Relaxed structures from a DFT study of Rh on Mo's site in MoS2 (R3m)

They can include metastable forms and reference structures, such as a clean host or a free molecule. Learned potentials proposed many of the starting structures, and made any amorphous part.

A periodic cell (Mo31RhS64, atomic moments summing to 0.9 μB), relaxed in r2SCAN+rVV10:
96
Lattice="-12.7017 0 0 -6.3508 -11 0 -6.3508 -3.6667 12.3898" pbc="T T T"
Rh -6.276 -10.755 -0.001
Mo -14.303 -8.264 0
Mo -11.113 -8.261 0
Mo -7.951 -8.195 0
Mo -4.773 -8.203 -0.001
Mo -12.703 -5.535 0
Mo -9.52 -5.484 -0.001
Mo -3.179 -5.485 -0.001
Mo -14.255 -2.829 0
Mo -11.126 -2.85 0
Mo -4.749 -2.742 -0.001
Mo -9.518 -0.028 -0.001
Mo -6.351 -0.012 0
Mo -3.2 -0.007 0.001
S -15.895 -9.182 1.548
S -9.518 -9.169 1.55
S -11.187 -0.917 1.492
S -1.465 -0.871 1.471
S -12.707 -9.176 1.551
S -6.355 -9.043 1.592
S -14.3 -6.436 1.552
S -11.106 -6.435 1.553
S -7.94 -6.383 1.559
S -4.76 -6.383 1.558
S -12.699 -3.723 1.563
S -9.523 -3.67 1.575
S -3.164 -3.656 1.568
S -6.349 -3.648 1.551
S -7.943 -0.924 1.563
S -4.757 -0.923 1.567
S -19.049 -10.991 4.642
S -15.877 -10.995 4.638
S -12.699 -10.995 4.639
S -9.52 -10.995 4.637
S -17.461 -8.242 4.641
S -14.288 -8.243 4.639
S -11.11 -8.242 4.639
S -7.937 -8.241 4.642
S -15.875 -5.493 4.642
S -12.698 -5.494 4.639
S -9.524 -5.494 4.643
S -6.349 -5.494 4.642
S -14.286 -2.741 4.639
S -11.112 -2.741 4.64
S -7.936 -2.744 4.642
S -4.761 -2.744 4.641
Mo -19.051 -12.824 6.195
Mo -15.875 -12.826 6.194
Mo -12.7 -12.827 6.195
Mo -9.525 -12.826 6.193
Mo -17.463 -10.076 6.194
Mo -14.287 -10.076 6.191
Mo -11.112 -10.075 6.19
Mo -7.936 -10.076 6.195
Mo -15.875 -7.326 6.196
Mo -12.7 -7.327 6.193
Mo -9.525 -7.327 6.197
Mo -6.349 -7.328 6.195
Mo -14.287 -4.575 6.192
Mo -11.112 -4.575 6.194
Mo -7.936 -4.576 6.195
Mo -4.763 -4.577 6.194
S -19.05 -10.992 7.75
S -15.874 -10.993 7.748
S -12.699 -10.991 7.747
S -9.525 -10.993 7.747
S -17.462 -8.245 7.75
S -14.286 -8.245 7.748
S -11.113 -8.245 7.749
S -12.7 -5.493 7.747
S -6.349 -5.496 7.75
S -14.287 -2.742 7.747
S -11.112 -2.742 7.749
S -7.937 -2.743 7.749
S -4.761 -2.743 7.749
S -7.937 -8.245 7.751
S -15.876 -5.49 7.751
S -9.523 -5.491 7.752
S -22.245 -12.848 10.842
S -19.057 -12.843 10.84
S -15.869 -12.836 10.842
S -12.706 -12.712 10.799
S -20.65 -10.103 10.838
S -17.457 -10.102 10.838
S -14.291 -10.05 10.831
S -11.11 -10.049 10.831
S -19.05 -7.391 10.827
S -15.875 -7.337 10.814
S -12.699 -7.314 10.837
S -9.514 -7.323 10.822
S -14.293 -4.59 10.827
S -11.106 -4.588 10.824
S -17.537 -4.584 10.9
S -7.817 -4.538 10.922
Mo -12.701 -9.139 12.388
Mo -14.302 -6.41 12.388

A periodic cell (Mo31RhS64, atomic moments summing to 0.8 μB), relaxed in r2SCAN+rVV10 with forces of up to 0.13 eV/Å left:
96
Lattice="-12.7017 0 0 -6.3508 -11 0 -6.3508 -3.6667 12.3898" pbc="T T T"
Mo -15.82 -10.935 0.031
Mo -17.377 -8.231 0.005
Mo -14.257 -8.224 0.003
Mo -12.7 -5.466 0.002
Mo -9.525 -5.499 0.002
Mo -11.093 -2.71 0.025
Mo -7.945 -2.738 0.007
S -9.514 -9.18 1.534
S -6.301 -9.247 1.495
S -12.679 -9.156 1.554
S -15.824 -9.125 1.575
S -14.277 -6.387 1.555
S -11.112 -6.406 1.552
S -7.932 -6.438 1.552
S -4.761 -6.417 1.568
S -9.519 -3.665 1.563
S -6.367 -3.682 1.555
S -3.212 -3.68 1.552
S -12.709 -3.62 1.551
S -1.707 -0.962 1.558
S -11.053 -0.899 1.607
S -7.924 -0.911 1.579
S -4.804 -0.93 1.554
S -19.069 -11.011 4.638
S -15.891 -11.011 4.639
S -12.715 -11.011 4.641
S -9.543 -11.012 4.641
S -17.48 -8.261 4.639
S -14.303 -8.26 4.64
S -11.129 -8.264 4.638
S -7.95 -8.264 4.637
S -15.894 -5.511 4.641
S -12.719 -5.511 4.638
S -9.54 -5.513 4.638
S -6.367 -5.511 4.641
S -14.307 -2.762 4.639
S -11.127 -2.76 4.637
S -7.952 -2.762 4.641
S -4.778 -2.761 4.641
Mo -17.48 -10.096 6.192
Mo -14.303 -10.094 6.194
Mo -11.13 -10.095 6.195
Mo -7.955 -10.096 6.193
Mo -15.893 -7.345 6.193
Mo -12.716 -7.345 6.193
Mo -9.542 -7.347 6.191
Mo -6.366 -7.346 6.193
Mo -14.307 -4.595 6.194
Mo -11.13 -4.596 6.19
Mo -7.955 -4.595 6.194
Mo -4.78 -4.595 6.193
Mo -12.72 -1.843 6.191
Mo -9.543 -1.843 6.191
Mo -6.367 -1.845 6.194
Mo -3.192 -1.844 6.195
S -19.067 -11.012 7.747
S -15.893 -11.011 7.747
S -9.541 -11.011 7.75
S -17.48 -8.262 7.747
S -14.306 -8.261 7.748
S -11.129 -8.261 7.747
S -7.954 -8.261 7.747
S -12.718 -5.511 7.746
S -9.546 -5.514 7.744
S -6.366 -5.512 7.748
S -14.303 -2.762 7.747
S -11.129 -2.762 7.744
S -7.954 -2.761 7.748
S -4.778 -2.762 7.748
S -12.718 -11.013 7.751
S -15.896 -5.511 7.751
S -8.102 -4.664 10.749
S -22.178 -12.808 10.837
S -19.038 -12.821 10.833
S -15.871 -12.832 10.83
S -20.625 -10.056 10.837
S -17.463 -10.065 10.839
S -14.286 -10.093 10.834
S -11.111 -10.09 10.823
S -9.565 -7.356 10.828
S -15.886 -7.313 10.849
S -12.728 -7.348 10.833
S -14.306 -4.572 10.834
S -11.176 -4.602 10.814
S -12.668 -12.884 10.867
S -19.043 -7.284 10.851
S -17.53 -4.49 10.956
Rh -6.712 -3.719 12.307
Mo -17.456 -11.912 12.385
Mo -14.26 -11.925 12.381
Mo -12.702 -9.181 12.388
Mo -9.538 -9.164 12.386
Mo -11.152 -6.427 12.383
Mo -8.002 -6.412 12.382
Mo -12.711 -3.667 12.386
Mo -9.587 -3.707 12.364

A periodic cell (Mo15RhS32, charge +2, net moment 1 μB), relaxed in HSE06:
48
Lattice="6.3508 -3.6667 -6.1949 0 7.3333 -6.1949 6.3508 3.6667 6.1949" pbc="T T T"
S 6.351 -1.751 -7.739
S 4.759 0.947 -7.735
S 7.944 0.947 -7.736
S 3.182 3.661 -7.747
S 6.351 3.68 -7.733
S 4.759 6.412 -7.742
S 7.944 6.412 -7.742
Rh 6.353 -3.506 -6.2
Mo 4.773 -0.875 -6.2
Mo 7.933 -0.875 -6.201
Mo 6.352 1.853 -6.196
Mo 4.758 4.587 -6.197
Mo 7.947 4.587 -6.197
Mo 3.18 7.312 -6.199
Mo 6.352 7.328 -6.199
Mo 9.525 7.312 -6.2
S 6.352 -1.752 -4.662
S 4.759 0.943 -4.659
S 7.946 0.942 -4.659
S 6.352 3.681 -4.658
S 1.528 6.422 -4.715
S 4.759 6.413 -4.655
S 7.945 6.413 -4.655
S 11.176 6.422 -4.715
S 3.181 3.662 -4.647
S 9.523 3.662 -4.648
S 3.17 7.328 -1.552
S 3.164 1.824 -1.539
S 6.352 1.827 -1.542
S 9.54 1.825 -1.538
S 4.761 4.564 -1.542
S 7.943 4.564 -1.542
S 6.352 7.291 -1.541
S 4.823 10.087 -1.489
S 7.881 10.086 -1.489
Mo 4.759 2.735 -0.005
Mo 7.946 2.735 -0.005
Mo 3.185 5.502 -0.003
Mo 6.353 5.467 -0.004
Mo 9.52 5.502 -0.002
Mo 4.759 8.185 -0.005
Mo 7.946 8.185 -0.004
S 3.166 1.825 1.53
S 6.352 1.825 1.531
S 9.539 1.825 1.531
S 4.762 4.562 1.535
S 7.943 4.562 1.535
S 6.352 7.291 1.534

A periodic cell (Mo15RhS32, charge +1), relaxed in HSE06:
48
Lattice="6.3508 -3.6667 -6.1949 0 7.3333 -6.1949 6.3508 3.6667 6.1949" pbc="T T T"
S 6.352 -1.695 -7.76
S 4.757 0.963 -7.737
S 7.946 0.963 -7.737
S 6.351 3.694 -7.729
S 4.744 6.414 -7.737
S 7.958 6.414 -7.738
Rh 6.352 -3.403 -6.199
Mo 4.779 -0.858 -6.202
Mo 7.927 -0.858 -6.203
Mo 3.172 1.844 -6.197
Mo 6.353 1.864 -6.198
Mo 4.745 4.591 -6.197
Mo 7.96 4.591 -6.199
Mo 3.159 7.304 -6.198
Mo 6.353 7.324 -6.199
Mo 9.545 7.304 -6.199
S 4.759 0.958 -4.661
S 7.947 0.958 -4.662
S 6.353 3.692 -4.665
S 1.47 6.42 -4.74
S 4.746 6.413 -4.658
S 7.959 6.412 -4.659
S 11.233 6.419 -4.74
S 6.353 -1.69 -4.644
S 3.168 3.664 -4.644
S 9.536 3.664 -4.645
S 6.352 7.241 -1.552
S 3.184 7.33 -1.557
S 9.519 7.329 -1.556
S 3.153 1.815 -1.537
S 6.352 1.82 -1.539
S 9.551 1.816 -1.537
S 4.754 4.549 -1.538
S 7.95 4.549 -1.538
S 4.881 10.085 -1.46
S 7.823 10.084 -1.46
Mo 4.752 2.721 -0.005
Mo 7.954 2.721 -0.004
Mo 6.353 5.439 -0.001
Mo 3.183 5.51 -0.004
Mo 4.802 8.137 -0.005
Mo 7.903 8.137 -0.003
S 3.153 1.818 1.529
S 6.352 1.817 1.529
S 9.552 1.817 1.529
S 4.751 4.545 1.533
S 7.953 4.545 1.534
S 6.351 7.244 1.546

A periodic cell (Mo15RhS32, net moment 1 μB), relaxed in HSE06:
48
Lattice="6.3508 -3.6667 -6.1949 0 7.3333 -6.1949 6.3508 3.6667 6.1949" pbc="T T T"
S 6.363 3.649 -7.771
S 9.534 3.689 -7.711
S 7.952 6.403 -7.727
S 11.169 6.484 -7.559
Mo 6.344 1.819 -6.237
Mo 1.626 4.604 -6.241
Mo 4.781 4.566 -6.242
Mo 7.911 4.563 -6.196
Mo 11.062 4.616 -6.115
Mo 9.457 7.314 -6.114
S 6.317 -1.916 -4.806
S 1.634 6.424 -4.782
S 4.761 0.914 -4.69
S 7.925 0.879 -4.706
S 6.325 3.634 -4.684
S 9.47 3.614 -4.653
S 3.186 3.661 -4.707
S 4.765 6.399 -4.703
S 7.851 6.388 -4.64
S 10.857 6.293 -4.458
S 1.77 -1.01 -1.712
S 4.841 -0.948 -1.611
S 3.2 1.849 -1.605
S 6.362 1.836 -1.569
S 1.593 4.608 -1.59
S 4.771 4.606 -1.563
S 7.917 4.587 -1.551
S 11.098 4.579 -1.58
S 9.53 7.307 -1.571
S 9.506 1.798 -1.52
S 6.302 7.389 -1.518
Rh 0.408 0.077 -0.273
Mo 3.246 -0.041 -0.106
Mo 1.575 2.758 -0.084
Mo 6.342 -0.004 -0.033
Mo 4.768 2.756 -0.048
Mo 7.922 2.75 -0.01
Mo 11.08 2.772 -0.036
Mo 3.168 5.486 -0.024
Mo 6.342 5.524 -0.013
Mo 9.523 5.49 -0.035
S 3.164 1.811 1.447
S 6.324 1.833 1.509
S 9.52 1.856 1.537
S 4.761 4.576 1.51
S 7.93 4.597 1.517
S 6.363 7.372 1.53
S 6.341 5.559 4.561

A periodic cell (Mo15RhS32, charge -1), relaxed in HSE06 with forces of up to 0.11 eV/Å left:
48
Lattice="6.3508 -3.6667 -6.1949 0 7.3333 -6.1949 6.3508 3.6667 6.1949" pbc="T T T"
S 1.828 6.309 -7.896
S 4.876 6.385 -7.785
S 7.947 0.943 -7.75
S 3.203 3.645 -7.736
S 6.382 3.65 -7.742
S 9.546 3.707 -7.679
S 7.975 6.421 -7.697
S 11.213 6.539 -7.484
Mo 3.29 7.284 -6.274
Mo 3.19 1.833 -6.2
Mo 6.349 1.821 -6.206
Mo 9.522 1.833 -6.186
Mo 1.65 4.615 -6.214
Mo 4.804 4.572 -6.215
Mo 7.924 4.577 -6.167
Mo 11.066 4.65 -6.084
Mo 9.454 7.382 -6.087
S 6.302 -1.946 -4.8
S 7.927 0.885 -4.672
S 6.343 3.64 -4.655
S 3.208 3.668 -4.679
S 1.708 6.415 -4.731
S 4.802 6.402 -4.671
S 4.769 0.914 -4.65
S 9.48 3.634 -4.622
S 7.87 6.41 -4.613
S 10.883 6.346 -4.455
S 3.2 1.857 -1.567
S 12.683 1.874 -1.582
S 11.105 4.582 -1.56
S 9.478 1.829 -1.504
S 6.357 1.851 -1.54
S 4.773 4.625 -1.531
S 7.918 4.614 -1.521
S 6.312 7.418 -1.485
Rh 0.528 0.087 -0.225
Mo 6.357 0.004 -0.007
Mo 1.567 2.766 -0.047
Mo 4.77 2.773 -0.018
Mo 7.91 2.776 0.018
Mo 11.028 2.783 -0.009
Mo 6.343 5.547 0.018
S 3.171 1.814 1.472
S 6.321 1.846 1.537
S 4.764 4.593 1.54
S 7.931 4.622 1.546
S 9.494 1.891 1.57
S 6.375 7.402 1.556

A periodic cell (Mo15RhS32, charge -2, net moment 1 μB), relaxed in HSE06:
48
Lattice="6.3508 -3.6667 -6.1949 0 7.3333 -6.1949 6.3508 3.6667 6.1949" pbc="T T T"
S 6.331 -1.634 -7.853
S 7.942 1.003 -7.774
S 4.817 6.391 -7.768
S 6.361 3.679 -7.739
S 9.533 3.694 -7.693
S 7.975 6.41 -7.686
S 11.276 6.494 -7.457
Mo 7.916 -0.82 -6.264
Mo 3.221 7.271 -6.262
Mo 3.18 1.836 -6.203
Mo 6.342 1.85 -6.212
Mo 9.504 1.84 -6.189
Mo 4.766 4.574 -6.211
Mo 7.922 4.575 -6.164
Mo 6.343 7.318 -6.193
Mo 11.083 4.534 -6.09
Mo 9.504 7.301 -6.083
S 6.332 -1.797 -4.772
S 1.54 6.39 -4.802
S 4.761 0.942 -4.658
S 7.918 0.928 -4.67
S 3.192 3.653 -4.653
S 6.324 3.659 -4.656
S 4.745 6.401 -4.671
S 9.472 3.618 -4.608
S 7.879 6.395 -4.614
S 10.939 6.299 -4.468
S 3.177 1.841 -1.566
S 11.095 4.619 -1.565
S 9.54 7.301 -1.569
S 8.046 9.981 -1.632
S 6.356 1.822 -1.531
S 9.52 1.781 -1.49
S 4.751 4.585 -1.527
S 7.922 4.566 -1.518
S 6.297 7.326 -1.499
Rh 0.494 0.331 -0.237
Mo 4.752 2.739 -0.016
Mo 7.929 2.731 0.018
Mo 11.074 2.825 -0.023
Mo 6.332 5.481 0.018
Mo 7.967 8.139 -0.023
S 3.132 1.813 1.468
S 6.32 1.823 1.536
S 4.738 4.556 1.538
S 7.938 4.573 1.54
S 9.54 1.848 1.556
S 6.372 7.311 1.555

A periodic cell (Mo15RhS32, charge +3), relaxed in HSE06:
48
Lattice="6.3508 -3.6667 -6.1949 0 7.3333 -6.1949 6.3508 3.6667 6.1949" pbc="T T T"
Rh 6.354 3.666 -12.373
S 6.352 -1.836 -7.686
S 4.76 0.926 -7.712
S 7.942 0.926 -7.713
S 3.18 3.664 -7.711
S 6.35 3.665 -7.711
S 9.521 3.663 -7.714
S 1.592 6.423 -7.69
S 4.778 6.41 -7.725
S 7.923 6.409 -7.727
S 11.113 6.424 -7.692
Mo 4.764 -0.898 -6.178
Mo 7.942 -0.898 -6.179
Mo 3.168 1.83 -6.176
Mo 6.352 1.835 -6.173
Mo 1.606 4.584 -6.176
Mo 4.768 4.583 -6.174
Mo 7.936 4.582 -6.176
Mo 11.098 4.582 -6.179
Mo 3.204 7.318 -6.179
Mo 6.352 7.341 -6.18
Mo 9.499 7.317 -6.181
S 6.353 -1.839 -4.67
S 1.591 6.427 -4.666
S 11.111 6.424 -4.667
S 4.759 0.922 -4.637
S 7.945 0.922 -4.638
S 3.179 3.664 -4.637
S 6.352 3.666 -4.634
S 9.525 3.664 -4.639
S 4.779 6.414 -4.63
S 7.926 6.412 -4.631
S 3.177 1.833 -1.522
S 6.352 1.838 -1.529
S 9.527 1.833 -1.522
S 4.767 4.582 -1.525
S 7.937 4.583 -1.524
S 6.352 7.337 -1.52
Mo 4.767 2.747 0.013
Mo 7.939 2.747 0.013
Mo 3.185 5.497 0.018
Mo 6.353 5.502 0.013
S 3.182 1.835 1.554
S 6.352 1.839 1.555
S 9.523 1.833 1.554
S 4.772 4.58 1.553
S 7.932 4.58 1.554
S 6.35 7.332 1.554

A periodic cell (Mo15RhS32, charge -1), relaxed in HSE06:
48
Lattice="6.3508 -3.6667 -6.1949 0 7.3333 -6.1949 6.3508 3.6667 6.1949" pbc="T T T"
S 6.351 -1.671 -7.835
S 4.759 0.95 -7.752
S 7.958 0.99 -7.763
S 3.201 3.646 -7.752
S 1.729 6.335 -7.844
S 4.832 6.401 -7.768
S 6.374 3.678 -7.736
S 9.542 3.699 -7.685
S 7.976 6.413 -7.688
S 11.229 6.487 -7.499
Mo 4.746 -0.852 -6.213
Mo 3.187 1.841 -6.201
Mo 6.356 1.848 -6.208
Mo 9.527 1.837 -6.185
Mo 1.636 4.54 -6.216
Mo 4.781 4.582 -6.21
Mo 7.93 4.579 -6.16
Mo 6.353 7.329 -6.192
Mo 11.078 4.567 -6.08
Mo 9.491 7.315 -6.083
S 6.341 -1.836 -4.777
S 1.58 6.412 -4.779
S 4.774 0.941 -4.661
S 7.934 0.915 -4.672
S 3.202 3.667 -4.663
S 6.334 3.659 -4.652
S 4.756 6.413 -4.671
S 9.479 3.621 -4.606
S 7.88 6.401 -4.607
S 10.919 6.302 -4.446
S 3.203 1.857 -1.572
S 6.374 1.834 -1.532
S 9.531 1.793 -1.489
S 4.774 4.602 -1.528
S 7.934 4.582 -1.518
S 6.312 7.362 -1.488
Rh 0.434 0.24 -0.252
Mo 3.235 -0.033 -0.07
Mo 1.589 2.817 -0.065
Mo 7.944 2.747 0.02
Mo 4.774 2.755 -0.015
Mo 6.351 5.504 0.02
S 3.159 1.823 1.474
S 6.338 1.834 1.538
S 4.763 4.571 1.543
S 7.951 4.59 1.545
S 9.551 1.858 1.561
S 6.386 7.345 1.559

A periodic cell (Mo15RhS32, charge +1, net moment 2 μB), relaxed in HSE06 with forces of up to 0.20 eV/Å left:
48
Lattice="6.3508 -3.6667 -6.1949 0 7.3333 -6.1949 6.3508 3.6667 6.1949" pbc="T T T"
S 3.204 3.646 -7.751
S 6.326 -1.78 -7.707
S 7.94 0.937 -7.736
S 4.758 0.951 -7.748
S 6.362 3.673 -7.732
S 9.524 3.671 -7.746
S 1.603 6.375 -7.718
S 4.767 6.406 -7.739
Mo 7.917 -0.879 -6.194
Mo 3.178 1.831 -6.198
Mo 6.35 1.843 -6.197
Mo 9.525 1.84 -6.197
Mo 4.771 4.577 -6.199
Mo 7.95 4.59 -6.198
Mo 3.187 7.295 -6.198
Mo 6.347 7.323 -6.197
S 6.326 -1.784 -4.686
S 7.941 0.939 -4.656
S 6.362 3.673 -4.662
S 9.527 3.673 -4.651
S 1.602 6.372 -4.684
S 4.766 6.403 -4.655
S 7.945 6.415 -4.651
S 11.211 6.465 -4.736
S 4.759 0.951 -4.646
S 3.201 3.649 -4.649
S 7.944 -0.916 -1.548
S 3.148 1.824 -1.53
S 6.333 1.824 -1.534
S 9.513 1.854 -1.535
S 4.752 4.568 -1.536
S 7.929 4.573 -1.536
S 6.353 7.308 -1.537
Mo 9.492 0.017 -0.003
Rh 0.146 0.098 -0.006
Mo 4.745 2.737 -0.001
Mo 7.919 2.746 0
Mo 11.069 2.821 -0.001
Mo 6.342 5.479 -0.002
Mo 4.755 8.21 -0.006
Mo 7.977 8.177 -0.008
S 3.151 1.821 1.531
S 6.332 1.82 1.533
S 9.514 1.852 1.535
S 4.752 4.569 1.535
S 7.929 4.575 1.536
S 6.355 7.313 1.528
S 4.856 2.801 4.729

A periodic cell (Mo15RhS32, charge -3, net moment 2 μB), relaxed in HSE06 with forces of up to 0.17 eV/Å left:
48
Lattice="6.3508 -3.6667 -6.1949 0 7.3333 -6.1949 6.3508 3.6667 6.1949" pbc="T T T"
S 1.762 6.308 -7.851
S 7.932 0.963 -7.767
S 3.236 3.618 -7.784
S 4.847 6.38 -7.775
S 6.364 3.652 -7.746
S 9.486 3.67 -7.718
S 7.966 6.402 -7.694
S 11.255 6.498 -7.437
Mo 7.906 -0.854 -6.255
Mo 3.272 7.278 -6.264
Mo 3.192 1.835 -6.204
Mo 6.339 1.828 -6.209
Mo 9.491 1.825 -6.187
Mo 1.727 4.513 -6.23
Mo 4.791 4.558 -6.212
Mo 7.904 4.559 -6.167
Mo 6.348 7.311 -6.195
Mo 10.958 4.562 -6.098
Mo 9.454 7.34 -6.088
S 6.297 -1.863 -4.793
S 1.612 6.382 -4.787
S 7.909 0.895 -4.666
S 6.328 3.636 -4.65
S 4.776 6.391 -4.668
S 4.76 0.929 -4.647
S 3.229 3.642 -4.641
S 9.426 3.598 -4.591
S 7.87 6.389 -4.61
S 10.913 6.319 -4.476
S 3.185 1.846 -1.558
S 12.66 1.973 -1.63
S 11.096 4.605 -1.573
S 6.35 1.829 -1.528
S 9.487 1.797 -1.496
S 4.758 4.61 -1.524
S 7.915 4.596 -1.517
S 6.297 7.404 -1.466
Rh 0.557 0.268 -0.228
Mo 4.756 2.759 -0.014
Mo 7.913 2.758 0.018
Mo 11.025 2.83 -0.021
Mo 6.334 5.521 0.018
S 3.148 1.815 1.47
S 6.32 1.828 1.533
S 4.748 4.582 1.537
S 7.931 4.606 1.54
S 6.371 7.401 1.519
S 9.508 1.867 1.558

A periodic cell (Mo15RhS32, charge -3), relaxed in HSE06:
48
Lattice="6.3508 -3.6667 -6.1949 0 7.3333 -6.1949 6.3508 3.6667 6.1949" pbc="T T T"
S 6.307 -1.658 -7.826
S 7.941 0.991 -7.771
S 1.727 6.289 -7.836
S 4.829 6.384 -7.775
S 6.37 3.671 -7.735
S 9.533 3.696 -7.683
S 7.977 6.411 -7.688
S 11.29 6.522 -7.437
Mo 7.904 -0.828 -6.259
Mo 3.24 7.261 -6.265
Mo 3.206 1.848 -6.206
Mo 6.343 1.838 -6.21
Mo 9.496 1.838 -6.184
Mo 4.772 4.57 -6.213
Mo 7.923 4.576 -6.162
Mo 6.34 7.309 -6.193
Mo 11.081 4.543 -6.083
Mo 9.471 7.34 -6.085
S 6.294 -1.838 -4.805
S 1.567 6.366 -4.807
S 7.913 0.917 -4.664
S 3.208 3.65 -4.652
S 6.329 3.652 -4.659
S 4.753 6.394 -4.666
S 4.763 0.941 -4.649
S 9.469 3.622 -4.607
S 7.879 6.399 -4.61
S 10.945 6.326 -4.476
S 3.167 1.84 -1.562
S 11.1 4.623 -1.577
S 9.567 7.295 -1.58
S 6.344 1.822 -1.528
S 9.49 1.792 -1.498
S 4.747 4.587 -1.521
S 7.924 4.581 -1.511
S 6.29 7.338 -1.494
Rh 0.548 0.31 -0.239
Mo 4.744 2.739 -0.013
Mo 7.916 2.741 0.017
Mo 11.021 2.847 -0.027
Mo 6.327 5.493 0.018
Mo 7.994 8.122 -0.033
S 3.125 1.807 1.469
S 6.312 1.822 1.534
S 4.737 4.558 1.539
S 7.942 4.589 1.531
S 9.514 1.867 1.557
S 6.379 7.323 1.55

A periodic cell (Mo15RhS32, net moment 3 μB), relaxed in HSE06 with forces of up to 0.22 eV/Å left:
48
Lattice="6.3508 -3.6667 -6.1949 0 7.3333 -6.1949 6.3508 3.6667 6.1949" pbc="T T T"
S 6.359 3.664 -7.764
S 7.943 6.406 -7.758
S 11.169 6.446 -7.67
Mo 6.347 1.835 -6.229
Mo 4.77 4.57 -6.231
Mo 7.936 4.577 -6.218
Mo 3.202 7.291 -6.246
Mo 9.486 7.326 -6.195
S 6.327 -1.801 -4.722
S 4.759 0.932 -4.684
S 7.933 0.919 -4.69
S 3.193 3.647 -4.685
S 9.506 3.647 -4.668
S 6.348 3.659 -4.688
S 1.611 6.372 -4.722
S 4.764 6.398 -4.688
S 7.914 6.401 -4.668
S 11.085 6.395 -4.664
S 4.786 -0.937 -1.583
S 3.165 1.825 -1.572
S 6.343 1.822 -1.565
S 9.514 1.822 -1.55
S 12.683 1.9 -1.582
S 1.59 4.606 -1.576
S 4.755 4.574 -1.563
S 7.926 4.572 -1.561
S 11.106 4.601 -1.579
S 3.174 7.335 -1.561
S 6.336 7.323 -1.551
S 9.543 7.308 -1.581
S 7.995 10.023 -1.592
Rh 0.274 0.139 -0.112
Mo 6.345 -0.015 -0.031
Mo 4.752 2.736 -0.035
Mo 7.923 2.739 -0.025
Mo 1.572 2.78 -0.048
Mo 11.078 2.796 -0.035
Mo 3.17 5.497 -0.027
Mo 6.34 5.484 -0.024
Mo 9.525 5.493 -0.034
Mo 4.743 8.214 -0.001
Mo 7.968 8.186 -0.037
S 3.155 1.814 1.483
S 6.332 1.821 1.506
S 9.519 1.84 1.511
S 4.752 4.563 1.508
S 7.933 4.574 1.508
S 6.357 7.318 1.51

A periodic cell (Mo15RhS32, charge +2, net moment 1 μB), relaxed in DD-RSH-CAM:
48
Lattice="6.3508 -3.6667 -6.1949 0 7.3333 -6.1949 6.3508 3.6667 6.1949" pbc="T T T"
S 6.351 -1.75 -7.737
S 4.758 0.947 -7.734
S 7.945 0.947 -7.735
S 3.183 3.66 -7.746
S 6.351 3.68 -7.733
S 4.76 6.412 -7.742
S 7.943 6.412 -7.743
Rh 6.353 -3.508 -6.2
Mo 4.771 -0.875 -6.2
Mo 7.935 -0.876 -6.201
Mo 6.352 1.853 -6.196
Mo 4.758 4.587 -6.197
Mo 7.947 4.587 -6.197
Mo 3.183 7.314 -6.2
Mo 9.522 7.314 -6.2
S 6.353 -1.752 -4.664
S 4.758 0.943 -4.659
S 7.947 0.942 -4.66
S 6.352 3.681 -4.658
S 1.529 6.422 -4.716
S 4.76 6.413 -4.654
S 7.944 6.412 -4.655
S 11.175 6.422 -4.716
S 3.182 3.662 -4.647
S 9.523 3.662 -4.648
S 3.17 7.328 -1.552
S 3.165 1.825 -1.539
S 6.352 1.827 -1.542
S 9.539 1.825 -1.539
S 4.761 4.564 -1.542
S 7.942 4.564 -1.542
S 6.352 7.291 -1.541
S 4.821 10.087 -1.488
S 7.883 10.086 -1.488
Mo 6.353 -0.004 -0.005
Mo 4.759 2.735 -0.005
Mo 7.946 2.735 -0.005
Mo 3.187 5.502 -0.003
Mo 6.353 5.467 -0.004
Mo 9.519 5.502 -0.002
Mo 4.758 8.185 -0.005
Mo 7.947 8.185 -0.004
S 3.166 1.826 1.531
S 6.352 1.826 1.531
S 9.538 1.825 1.531
S 4.762 4.562 1.535
S 7.942 4.561 1.535
S 6.352 7.291 1.534

A periodic cell (Mo15RhS32, charge +1), relaxed in DD-RSH-CAM:
48
Lattice="6.3508 -3.6667 -6.1949 0 7.3333 -6.1949 6.3508 3.6667 6.1949" pbc="T T T"
S 6.351 -1.695 -7.758
S 4.756 0.963 -7.735
S 7.947 0.963 -7.736
S 6.351 3.693 -7.729
S 4.745 6.413 -7.737
S 7.957 6.413 -7.738
Rh 6.352 -3.407 -6.199
Mo 4.777 -0.859 -6.202
Mo 7.929 -0.86 -6.203
Mo 3.17 1.844 -6.197
Mo 6.353 1.864 -6.198
Mo 4.745 4.59 -6.197
Mo 7.96 4.59 -6.199
Mo 3.162 7.305 -6.198
Mo 6.353 7.325 -6.199
Mo 9.543 7.305 -6.199
S 4.758 0.958 -4.662
S 7.948 0.957 -4.663
S 6.353 3.692 -4.665
S 1.472 6.419 -4.741
S 4.747 6.412 -4.658
S 7.958 6.412 -4.659
S 11.232 6.419 -4.741
S 6.353 -1.69 -4.647
S 3.169 3.664 -4.643
S 9.536 3.664 -4.645
S 6.352 7.243 -1.551
S 3.183 7.33 -1.558
S 9.519 7.329 -1.556
S 3.154 1.815 -1.537
S 6.352 1.82 -1.539
S 9.55 1.816 -1.537
S 4.755 4.549 -1.538
S 7.95 4.549 -1.537
S 4.879 10.084 -1.46
S 7.825 10.083 -1.459
Mo 4.752 2.722 -0.005
Mo 7.954 2.721 -0.004
Mo 6.353 5.441 -0.001
Mo 3.184 5.511 -0.003
Mo 4.8 8.138 -0.005
Mo 7.905 8.138 -0.003
S 3.154 1.818 1.529
S 6.352 1.818 1.529
S 9.551 1.817 1.529
S 4.752 4.545 1.534
S 7.952 4.545 1.534
S 6.351 7.245 1.546
